Computed values

Ca-Au-Ga compound Ca2Au3Ga (space group Pmm2, orthorhombic) | DFT (PBEsol) | average volume per atom 21.5 Å³ per atom
Bi4SeTe5 (space group C2/m, monoclinic) | HLE17 | conduction-band effective mass 0.15 m₀
Pb3S2Se (space group P-3m1, trigonal) | PET-MAD-S 1.6 (machine-learned potential) | elastic stiffness constant C44 40.32 GPa | ν (Hill average) 0.293 | speed of sound (longitudinal, polycrystalline) 3.380 km s⁻¹ | speed of sound (shear waves, polycrystal) 1.829 km s⁻¹ | Θ_D (elastic) 200.9 K
Sc2SnN (space group Immm) | hybrid DFT (HSE06) | DOS within ~0.2 eV of E_F 0.716 states/eV per atom | average v_F 3.526 10⁵ m/s
InScGaY2N5 (space group Cm, monoclinic) | DFT (r2SCAN) | formation energy -1.11 eV/atom
lanthanum aluminum silicide LaAl2Si2 (space group P-3m1, trigonal), +3% (0001) biaxial strain, out-of-plane dimension fixed | PET-MAD-S 1.6 (machine-learned potential) | lowest q = 0 optical phonon frequency ν_opt (minus sign if imaginary) 117.9 cm-1
rubidium silver hafnium sulfide Rb2Ag2HfS4 (space group C222, orthorhombic) | PET-OMat-S (machine-learned potential) | formation energy -1.06 eV/atom
Ge2SeTe (space group R3m, rhombohedral), uniaxial strain ε = +3% along [1-100] | r²SCAN0 | computed E_g 1.07 eV
magnesium tin telluride MgSnTe2 (space group R-3m, rhombohedral) | PET-OMAD-S (machine-learned potential) | elastic stiffness constant C44 33.34 GPa | ν (Hill average) 0.273 | speed of sound (longitudinal, polycrystalline) 3.631 km s⁻¹ | speed of sound (shear waves, polycrystal) 2.028 km s⁻¹ | Θ_D (elastic) 220.3 K
Bi2VSbO8 (space group I-4, tetragonal) | r²SCAN+D3(BJ) (remark: doubtful: the cell and its end members may not have kept one structure) | mixing energy relative to BiVO4 and BiSbO4 in the I41/a structure 13.15 meV/atom
NaBaYWO6 (space group F-43m, cubic) | vdW-DF2 | average volume per atom 15.2 Å³ per atom
zincblende calcium telluride | hybrid DFT (HSE06) | computed E_g 3.85 eV [expt.: CaTe (Fm-3m): optical gap 4.1 eV]